Calculated properties

DFT (r2SCAN) gives kesterite Cu2ZnSnSe4 [I-4] ((100) biaxial strain, ε = +1%) an energy relative to the unstrained cell of 1.038 meV/atom and a mean in-plane stress, positive in tension of 0.714 GPa.
r2SCAN+D3(BJ) predicts that Ag5Pd [R32] (on the lattice of Ag5In) has a density of states within about 0.2 eV of the Fermi level of 0.272 states/eV per atom.
MACE-MPA-0 (machine-learned potential) gives Rb3ClBr2 [P-3m1] an elastic constant C44 of 9.37 GPa, a Poisson's ratio (Hill average) of 0.273, a longitudinal speed of sound in a polycrystal of 2.640 km/s, a transverse speed of sound in a polycrystal of 1.474 km/s and an elastic Debye temperature of 142.0 K.
DFT-PBEsol gives barium gold thallium oxide (Ba2AuTlO4) [P4/mmm] a density of states within about 0.2 eV of the Fermi level of 0.043 states/eV per atom.
PET-MAD-S 1.6+D3(BJ) (machine-learned potential) predicts that SO2 [P1] has a volume of 18.2 Å³ per atom. As measured, SO2 (Aea2) has a volume of 18.45 Å³/atom (143 K, diffraction).
DFT (LDA) predicts that MnCo3Ni [Cm] (remark: doubtful) has a magnetic moment of 0.42 μB per atom.
DFT (LDA) gives strontium magnesium oxide (SrMgO2) [I41/amd] a mean electronic relative permittivity of 3.768, a long-wavelength refractive index (mean over directions) of 1.941 and a birefringence (extraordinary less ordinary index) of -0.059.
DFT-PBEsol gives Mg2CdS3 [Cc] a volume of 23.2 Å³ per atom.
DFT (r2SCAN) predicts that FeNi2Cu [P4/mmm] has a magnetic moment of 1.00 μB per atom.
DFT (r2SCAN) gives sodium cadmium phosphide (NaCdP) [P63/mmc] a formation energy of -0.40 eV per atom.
SevenNet-0 (machine-learned potential) predicts that the Co-Ni-Cu-Sn compound CoNi3Cu2Sn2 [Fmmm] (remark: without LO-TO splitting) has a highest zone-center phonon of 247 cm⁻¹.
BLYP gives TaNi2Si2 [I4/mmm] (on the lattice of HfNi2Si2) a density of states within about 0.2 eV of the Fermi level of 0.536 states/eV per atom.
GAM gives Ca4N2ClI [R-3m] ((11-20) biaxial strain, ε = -2.4%) a volume of 21.1 Å³ per atom.
BLYP predicts that tungsten nitride (W2N) [P63/mmc] has a volume of 12.7 Å³ per atom.
HSEsol gives the Ta-Ni compound TaNi5 [F-43m] (uniaxial strain ∥ [111]: +2.4%, transverse dimensions constant) a theoretical band gap of 0.00 eV.
DFT (r2SCAN) gives zirconium niobium silicide (ZrNb2Si6) [C222] a density of 5.415 g/cm³, a mean distance to the nearest neighbour of 2.596 Å, a lattice constant a of 4.884 Å, a lattice constant b of 8.383 Å, a lattice constant c of 6.675 Å and a mean distance from the Nb site to its 10 nearest neighbours of 2.738 Å.